Simulation summary

compound; symmetry; case; functional; result; lab value
PbPo; Fm-3m; (100) surface, atoms: as cut, against: Si; r2SCAN+rVV10; "semilocal ionisation energy 4.61 eV; semilocal electron affinity 4.03 eV"; -
ScZr4Te4(1 1 0); I4/m; -; r2SCAN+rVV10; work function 3.64 eV; -
Mg5SeS4; I4/mmm; -; HSE06 hybrid DFT; calculated least direct gap 3.66 eV; -
In4As3S(1 1 1); I-42m; -; r2SCAN+rVV10; surface energy 0.44 J/m2; -
Y6Te5S; C2/m; -; r2SCAN meta-GGA; net moment 0.00 μB/atom; -
TiGaSi(1 5 1); Cmcm; -; r2SCAN meta-GGA; surface energy 1.42 J/m2; -
Ag2CuSbO4(0 1 1); P1; -; r2SCAN meta-GGA; surface energy 0.47 J/m2; -
Sc2VIr5B2(3 1 1); P4/mbm; -; r2SCAN meta-GGA; surface energy 2.21 J/m2; -
SiSe; Cmc21; -; HSE06 hybrid DFT; calculated band gap 0.90 eV; -
Sb2OF8; P2/c; -; a fit to the RPA's screening (on r2SCAN's bands); inverse range of the screening 1.38 Å⁻¹; -
Zr10Al3Sb3; Fmm2; -; r2SCAN meta-GGA; energy of formation -0.55 eV/atom; -
K2Pd3Se4; Fddd; neutral Se vacancy, Se-rich; r2SCAN meta-GGA; defect formation energy 2.08 eV; -
Na2AgF4; P21/c; -; r2SCAN meta-GGA; "largest atomic moment 0.56 μB; magnetisation 0.00 T; lead of parallel spins over the best other order -1 meV per magnetic atom"; -
UMoC2; Pnma; -; r2SCAN meta-GGA; volume 12.7 Å³/atom; volume = 12.54 Å³/atom (diffraction)
LiFe2P2; I4/mmm; -; r2SCAN meta-GGA; volume 12.6 Å³/atom; -
orthorhombic CaZrO3; Pnma; -; r2SCAN meta-GGA; "density 4.62 g/cm³; energy above competing phases -20 meV/atom; cohesive energy 6.84 eV/atom"; density = 4.621 g/cm³ (perovskite type, X-ray cell volume)